Simulation summary

Within rSCAN, zinc blende GaN [F-43m] is found to have an atomic volume of 11.7 Å³ per atom. In the lab, GaN (P63mc) shows a volume of 11.52 Å³/atom (diffraction).